Calculated properties

When MgB2C2 in P-31m is calculated with PBEsol, the formation energy is -0.1 eV per atom.
We ran r²SCAN on Nb35ReN18 in Cm and found that its formation energy is -1.0 eV per atom.
When Ca3Au2Se2 in P-3m1 is calculated with r²SCAN, the formation energy is -1.5 eV per atom.
We ran r²SCAN+U on TiGeVO6 in P42nm and found that its formation energy is -2.5 eV per atom.
When Cu3AsS4 in Pmn2_1 is calculated with HSE06+D3, the formation energy is -0.3 eV per atom. In experiments on it, the formation enthalpy is -172.2 kJ/mol (powder, 298 K, EMF).
When CaGa2O4 in P21/c is calculated with r²SCAN, the formation energy is -2.4 eV per atom.
When Ti2PTeS in R3m is calculated with r²SCAN+D3, the formation energy is -1.2 eV per atom.
We ran HSE06 on In3GaP4 in I-42m and found that its formation energy is -0.4 eV per atom.
We ran r²SCAN on Ti5Hg4 in I4/mmm and found that its formation energy is -0.1 eV per atom.
We ran r²SCAN+rVV10 on VGa3 in I4/mmm and found that its formation energy is -0.2 eV per atom.
When Sr15LaAcHf15O48 in P1 is calculated with r²SCAN0, the formation energy is -3.7 eV per atom.
When antifluorite dicopper selenide is calculated with r²SCAN, the formation energy is 0.0 eV per atom. When Cu2Se (Fm-3m) is measured, the formation enthalpy is -55 kJ/mol (α cubic).